Crystal; Symmetry; System; Theory; Remark; Result; observed
V2Si4O11; No. 1; temperature: 300; r2SCAN+U; without scattering by spins; "lattice thermal conductivity in its best direction at 300 K by the Boltzmann equation in r2SCAN+U 12.62 W/(m K); mean lattice thermal conductivity with one isotope of each element at 300 K by the Boltzmann equation in r2SCAN+U 9.45 W/(m K); lattice thermal conductivity along a at 300 K by the Boltzmann equation in r2SCAN+U 12.61 W/(m K); lattice thermal conductivity along b at 300 K by the Boltzmann equation in r2SCAN+U 11.12 W/(m K); lattice thermal conductivity along c at 300 K by the Boltzmann equation in r2SCAN+U 5.44 W/(m K)"; -
KGaV2O7; No. 14; temperature: 300; r2SCAN+U; -; "lattice thermal conductivity in its best direction at 300 K by the Boltzmann equation in r2SCAN+U 1.49 W/(m K); mean lattice thermal conductivity with one isotope of each element at 300 K by the Boltzmann equation in r2SCAN+U 1.16 W/(m K); share of the heat-carrying phonons' scattering that is by four-phonon collisions at 300 K by the Boltzmann equation in r2SCAN+U 25.5 %; free path beyond which half of the heat is carried at 300 K by the Boltzmann equation in r2SCAN+U 1.0 nm; lattice thermal conductivity along a at 300 K by the Boltzmann equation in r2SCAN+U 0.99 W/(m K); lattice thermal conductivity along b at 300 K by the Boltzmann equation in r2SCAN+U 1.02 W/(m K)"; -
Al2WO6; No. 136; temperature: 300; r2SCAN+U; -; "lattice thermal conductivity in its best direction at 300 K by the Boltzmann equation in r2SCAN+U 15.78 W/(m K); mean lattice thermal conductivity with one isotope of each element at 300 K by the Boltzmann equation in r2SCAN+U 15.45 W/(m K); share of the heat-carrying phonons' scattering that is by four-phonon collisions at 300 K by the Boltzmann equation in r2SCAN+U 3.0 %; free path beyond which half of the heat is carried at 300 K by the Boltzmann equation in r2SCAN+U 64.8 nm; lattice thermal conductivity along a at 300 K by the Boltzmann equation in r2SCAN+U 15.78 W/(m K); lattice thermal conductivity along b at 300 K by the Boltzmann equation in r2SCAN+U 15.78 W/(m K)"; -
AgFeGe2O6; No. 15; temperature: 300; r2SCAN+U; without scattering by spins; "lattice thermal conductivity in its best direction at 300 K by the Boltzmann equation in r2SCAN+U 2.46 W/(m K); mean lattice thermal conductivity with one isotope of each element at 300 K by the Boltzmann equation in r2SCAN+U 2.16 W/(m K); lattice thermal conductivity along a at 300 K by the Boltzmann equation in r2SCAN+U 1.98 W/(m K); lattice thermal conductivity along b at 300 K by the Boltzmann equation in r2SCAN+U 2.02 W/(m K); lattice thermal conductivity along c at 300 K by the Boltzmann equation in r2SCAN+U 2.44 W/(m K)"; -
MoBO3; No. 167; temperature: 300; r2SCAN+U; without scattering by spins; "lattice thermal conductivity in its best direction at 300 K by the Boltzmann equation in r2SCAN+U 39.19 W/(m K); mean lattice thermal conductivity with one isotope of each element at 300 K by the Boltzmann equation in r2SCAN+U 40.67 W/(m K); lattice thermal conductivity along a at 300 K by the Boltzmann equation in r2SCAN+U 39.19 W/(m K); lattice thermal conductivity along b at 300 K by the Boltzmann equation in r2SCAN+U 39.19 W/(m K); lattice thermal conductivity along c at 300 K by the Boltzmann equation in r2SCAN+U 34.44 W/(m K)"; -
VO2; Pbca; temperature: 300; r2SCAN+U; without scattering by spins; "lattice thermal conductivity in its best direction at 300 K by the Boltzmann equation in r2SCAN+U 13.74 W/(m K); mean lattice thermal conductivity with one isotope of each element at 300 K by the Boltzmann equation in r2SCAN+U 12.61 W/(m K); lattice thermal conductivity along a at 300 K by the Boltzmann equation in r2SCAN+U 11.34 W/(m K); lattice thermal conductivity along b at 300 K by the Boltzmann equation in r2SCAN+U 13.74 W/(m K); lattice thermal conductivity along c at 300 K by the Boltzmann equation in r2SCAN+U 12.60 W/(m K)"; VO2 (P21/c): thermal conductivity 3.5 W/(m K) (polycrystal, 99% dense, 295 K, laser flash)
Zn4MnO5; No. 119; temperature: 300; r2SCAN+U; without scattering by spins; "lattice thermal conductivity in its best direction at 300 K by the Boltzmann equation in r2SCAN+U 31.80 W/(m K); mean lattice thermal conductivity with one isotope of each element at 300 K by the Boltzmann equation in r2SCAN+U 31.45 W/(m K); lattice thermal conductivity along a at 300 K by the Boltzmann equation in r2SCAN+U 31.80 W/(m K); lattice thermal conductivity along b at 300 K by the Boltzmann equation in r2SCAN+U 31.80 W/(m K); lattice thermal conductivity along c at 300 K by the Boltzmann equation in r2SCAN+U 25.04 W/(m K)"; -
2H-CuCrO2; -; temperature: 300, grain: 100; r2SCAN+U; without scattering by spins; "lattice thermal conductivity in its best direction at 300 K by the Boltzmann equation in r2SCAN+U 78.49 W/(m K); mean lattice thermal conductivity with one isotope of each element at 300 K by the Boltzmann equation in r2SCAN+U 70.80 W/(m K); lattice thermal conductivity along a at 300 K by the Boltzmann equation in r2SCAN+U 64.17 W/(m K); lattice thermal conductivity along b at 300 K by the Boltzmann equation in r2SCAN+U 64.17 W/(m K); lattice thermal conductivity along c at 300 K by the Boltzmann equation in r2SCAN+U 78.49 W/(m K)"; CuCrO2 (R-3m): thermal conductivity 5.5 W/(m K) (polycrystal, 300 K)
MgCoMnF6; No. 102; temperature: 300; r2SCAN+U; without scattering by spins; "lattice thermal conductivity in its best direction at 300 K by the Boltzmann equation in r2SCAN+U 7.94 W/(m K); mean lattice thermal conductivity with one isotope of each element at 300 K by the Boltzmann equation in r2SCAN+U 7.10 W/(m K); lattice thermal conductivity along a at 300 K by the Boltzmann equation in r2SCAN+U 6.63 W/(m K); lattice thermal conductivity along b at 300 K by the Boltzmann equation in r2SCAN+U 6.63 W/(m K); lattice thermal conductivity along c at 300 K by the Boltzmann equation in r2SCAN+U 7.94 W/(m K)"; -
Pb3Mg2GeV2O12; No. 142; temperature: 300; r2SCAN+U; -; "lattice thermal conductivity in its best direction at 300 K by the Boltzmann equation in r2SCAN+U 1.04 W/(m K); mean lattice thermal conductivity with one isotope of each element at 300 K by the Boltzmann equation in r2SCAN+U 1.04 W/(m K); share of the heat-carrying phonons' scattering that is by four-phonon collisions at 300 K by the Boltzmann equation in r2SCAN+U 21.0 %; free path beyond which half of the heat is carried at 300 K by the Boltzmann equation in r2SCAN+U 2.2 nm; lattice thermal conductivity along a at 300 K by the Boltzmann equation in r2SCAN+U 1.04 W/(m K); lattice thermal conductivity along b at 300 K by the Boltzmann equation in r2SCAN+U 1.04 W/(m K)"; -
Ca3YbVO5; No. 8; temperature: 300; r2SCAN+U; without scattering by spins; "lattice thermal conductivity in its best direction at 300 K by the Boltzmann equation in r2SCAN+U 10.24 W/(m K); mean lattice thermal conductivity with one isotope of each element at 300 K by the Boltzmann equation in r2SCAN+U 9.92 W/(m K); lattice thermal conductivity along a at 300 K by the Boltzmann equation in r2SCAN+U 9.44 W/(m K); lattice thermal conductivity along b at 300 K by the Boltzmann equation in r2SCAN+U 10.24 W/(m K); lattice thermal conductivity along c at 300 K by the Boltzmann equation in r2SCAN+U 9.83 W/(m K)"; -
LiWOF4; No. 85; temperature: 300; r2SCAN+U; without scattering by spins; "lattice thermal conductivity in its best direction at 300 K by the Boltzmann equation in r2SCAN+U 4.23 W/(m K); mean lattice thermal conductivity with one isotope of each element at 300 K by the Boltzmann equation in r2SCAN+U 2.30 W/(m K); lattice thermal conductivity along a at 300 K by the Boltzmann equation in r2SCAN+U 1.32 W/(m K); lattice thermal conductivity along b at 300 K by the Boltzmann equation in r2SCAN+U 1.32 W/(m K); lattice thermal conductivity along c at 300 K by the Boltzmann equation in r2SCAN+U 4.23 W/(m K)"; -
VOF; No. 62; temperature: 300; r2SCAN+U; without scattering by spins; "lattice thermal conductivity in its best direction at 300 K by the Boltzmann equation in r2SCAN+U 36.28 W/(m K); mean lattice thermal conductivity with one isotope of each element at 300 K by the Boltzmann equation in r2SCAN+U 21.79 W/(m K); lattice thermal conductivity along a at 300 K by the Boltzmann equation in r2SCAN+U 14.63 W/(m K); lattice thermal conductivity along b at 300 K by the Boltzmann equation in r2SCAN+U 36.28 W/(m K); lattice thermal conductivity along c at 300 K by the Boltzmann equation in r2SCAN+U 14.40 W/(m K)"; -
Cs4KBaNi6O12; No. 2; temperature: 300; r2SCAN+U; without scattering by spins; "lattice thermal conductivity in its best direction at 300 K by the Boltzmann equation in r2SCAN+U 3.49 W/(m K); mean lattice thermal conductivity with one isotope of each element at 300 K by the Boltzmann equation in r2SCAN+U 1.84 W/(m K); lattice thermal conductivity along a at 300 K by the Boltzmann equation in r2SCAN+U 1.08 W/(m K); lattice thermal conductivity along b at 300 K by the Boltzmann equation in r2SCAN+U 0.93 W/(m K); lattice thermal conductivity along c at 300 K by the Boltzmann equation in r2SCAN+U 3.49 W/(m K)"; -
SrPbCu4O4; No. 2; temperature: 300; r2SCAN+U; -; "lattice thermal conductivity in its best direction at 300 K by the Boltzmann equation in r2SCAN+U 0.96 W/(m K); mean lattice thermal conductivity with one isotope of each element at 300 K by the Boltzmann equation in r2SCAN+U 0.85 W/(m K); share of the heat-carrying phonons' scattering that is by four-phonon collisions at 300 K by the Boltzmann equation in r2SCAN+U 19.3 %; free path beyond which half of the heat is carried at 300 K by the Boltzmann equation in r2SCAN+U 4.5 nm; lattice thermal conductivity along a at 300 K by the Boltzmann equation in r2SCAN+U 0.82 W/(m K); lattice thermal conductivity along b at 300 K by the Boltzmann equation in r2SCAN+U 0.84 W/(m K)"; -
Er3Ni2Sb3O14; No. 5; temperature: 300; r2SCAN+U; without scattering by spins; "lattice thermal conductivity in its best direction at 300 K by the Boltzmann equation in r2SCAN+U 3.05 W/(m K); mean lattice thermal conductivity with one isotope of each element at 300 K by the Boltzmann equation in r2SCAN+U 2.69 W/(m K); lattice thermal conductivity along a at 300 K by the Boltzmann equation in r2SCAN+U 2.98 W/(m K); lattice thermal conductivity along b at 300 K by the Boltzmann equation in r2SCAN+U 2.36 W/(m K); lattice thermal conductivity along c at 300 K by the Boltzmann equation in r2SCAN+U 2.97 W/(m K)"; -
ZnMn3Al8O16; P-4m2; temperature: 300; r2SCAN+U; without scattering by spins; "lattice thermal conductivity in its best direction at 300 K by the Boltzmann equation in r2SCAN+U 18.53 W/(m K); mean lattice thermal conductivity with one isotope of each element at 300 K by the Boltzmann equation in r2SCAN+U 18.40 W/(m K); lattice thermal conductivity along a at 300 K by the Boltzmann equation in r2SCAN+U 18.13 W/(m K); lattice thermal conductivity along b at 300 K by the Boltzmann equation in r2SCAN+U 18.13 W/(m K); lattice thermal conductivity along c at 300 K by the Boltzmann equation in r2SCAN+U 18.53 W/(m K)"; -